DFT results

Be8 Hf1 Nb3 (No. 69)
functional: DFT-r2SCAN
calculated band-gap energy: 0.00 eV

O8 Pb1 Se2 Tl2 (No. 166)
functional: DFT-HSE06
calculated band-gap energy: 5.05 eV

CsMnC3N3 (Fm-3m), -2.25% uniaxial strain along [111]
functional: OFR2
mean density of states in a window of roughly ±0.4 eV centred on E<sub>F</sub>: 0.224 states/eV per atom
spin polarisation of the electronic states near the Fermi level: -97.74 %
maximum site-projected spin moment: 1.470 Bohr magnetons

CS2 (Pbcn), at 1.5 GPa
functional: HSE06+D3
CBM effective mass: 1.07 m0

Al1 Ga3 Mg2 Pt4 (No. 5)
functional: DFT-r2SCAN
ΔH<sub>f</sub>: -0.79 eV/atom

Zn2SnGeAs4 (Ama2)
functional: PET-OMat-S (machine-learned potential)
polycrystalline transverse sound velocity: 2.376 km s⁻¹
elastic-constant Debye temperature T<sub>D</sub>: 269.0 K

Ce1 I1 N1, two-dimensional (2D) nanosheet
functional: DFT-HSE06
calculated band-gap energy: 2.38 eV

Au1 Co1 S2 (No. 13)
functional: DFT-r2SCAN
bulk modulus: 116 GPa

CdSbTe2Cl (C2/m)
functional: HSE12
bulk modulus: 21 GPa

Cs4 Cu1 K1 O2 S1 (No. 123)
functional: SevenNet-l3i5 (machine-learned potential)
bulk modulus: 21 GPa

AuRhO2 (P63/mmc)
functional: DFT-PBEsol
lowest ω<sub>opt</sub>(Γ) (< 0 if imaginary): 44.47 1/cm

Cd2 Mg2 Se5 Zn1 (No. 44)
functional: DFT-HSE06
calculated smallest valence-to-conduction band gap at the same k-point: 2.434 eV

C<sub>9</sub>H<sub>7</sub>Sb<sub>3</sub> (No. 2)
functional: HSE06+D3(BJ)
calculated band-gap energy: 0.00 eV

Ag1 Mn2 S4 Sn1 (No. 121)
functional: DFT-PBEsol
mean density of states in a window of roughly ±0.2 eV centred on E<sub>F</sub>: 0.558 states/eV per atom
maximum site-projected spin moment: 3.640 Bohr magnetons

Pd1 Si2 (No. 58)
functional: DFT-PBEsol
volume per atom: 15.6 Å³ per atom

Pt2 S3 Se3 V1 (No. 8), on the lattice of SnPt2S3Se3
functional: PBEsol+DMFT
highest long-lived on-site d-electron moment in the paramagnetic (PM) phase: 1.952 Bohr magnetons
largest instantaneous d-shell magnetic moment: 2.485 Bohr magnetons
ratio of the quasiparticle effective mass to the band mass: 2.895

PoSbBr (P3m1)
functional: vdW-DF-cx
ΔH<sub>f</sub>: -0.55 eV/atom

TlSbSe (Cm)
functional: r2SCAN+rVV10
volume per atom: 32.1 Å³ per atom

Cr7Ge (Pm-3)
functional: PET-OMat-S (machine-learned potential)
remark: without LO-TO splitting
highest phonon wavenumber at q = 0 (without LO–TO splitting): 309 1/cm

Fe2CoMn3 (P2/m), -1.5% biaxial strain in the (010) plane
functional: PBEsol+DMFT
highest long-lived on-site d-electron moment in the paramagnetic (PM) phase: 0.771 Bohr magnetons
largest instantaneous d-shell magnetic moment: 2.161 Bohr magnetons
ratio of the quasiparticle effective mass to the band mass: 1.776

In5 Mn1 Yb1 (No. 123)
functional: DFT-PBEsol
remark: 4f moments left out
net magnetization: 0.41 μB per atom

Si2N2O (Cmc21)
functional: WC
calculated band-gap energy: 5.03 eV

RbMg4Sb3 (P4/mmm), +0.5% uniaxial strain along [001]
functional: DFT-HSE06
calculated smallest valence-to-conduction band gap at the same k-point: 1.659 eV
hole conductivity effective mass (directional harmonic mean): 0.540 m0
total energy per atom referenced to zero strain: 0.074 meV/atom
σ (uniaxial, tension positive): 0.151 GPa

C3H5N3O4 (Cc), at 3 GPa
functional: r2SCAN+D3(BJ)
a-axis lattice constant: 3.274 Å
cell parameter along the b axis: 16.84 Å
c-axis length: 8.846 Å
calculated density: 2.004 g/cm^3
mean nearest-neighbour distance: 1.123 Å
shortest H–neighbor distance in the first coordination shell: 1.020 Å
experimental value: C3H5N3O4 (Cc): a = 3.622, b = 17.385, c = 9.026 Å (single crystal, 173 K, single-crystal X-ray diffraction, on the paper's own axes)

MgZn3Te4 (P-43m)
functional: DFT-HSE06
elastic modulus C<sub>44</sub>: 27.01 GPa
Poisson's ratio ν<sub>H</sub> in the Hill approximation: 0.301
v<sub>L</sub> (polycrystal): 3.778 km s⁻¹
polycrystalline transverse sound velocity: 2.016 km s⁻¹
elastic-constant Debye temperature T<sub>D</sub>: 215.3 K

V5Rh6Ni (Immm), -1% uniaxial strain along [100]
functional: DFT-r2SCAN
volume per atom: 13.1 Å³ per atom

Cr<sub>2</sub>O<sub>3</sub> (chromium(III) oxide) (No. 71), spins parallel
functional: DFT-r2SCAN
net magnetization: 1.20 μB per atom

Mo1 Nb2 Ti1 (No. 123), on the lattice of Nb2WMo
functional: DFT-PBEsol
mean density of states in a window of roughly ±0.2 eV centred on E<sub>F</sub>: 1.343 states/eV per atom
average band velocity magnitude at E<sub>F</sub>: 4.022 10⁵ m/s

Pt3In2 (P63/mmc), -2% uniaxial strain along [1-100]
functional: DFT-r2SCAN
volume per atom: 18.8 Å³ per atom

FeCo4Pd (P6/mmm)
functional: rVV10
remark: without LO-TO splitting
highest phonon wavenumber at q = 0 (without LO–TO splitting): 281 1/cm

beta-tin monoselenide (No. 63)
functional: HSE06@PBE
calculated band-gap energy: 0.47 eV
experimental value: SnSe (orthorhombic distorted rock salt): band gap = 0.9 eV (300 K, indirect)

Ge3 Si4 (No. 166)
functional: DFT-PBEsol
volume per atom: 17.8 Å³ per atom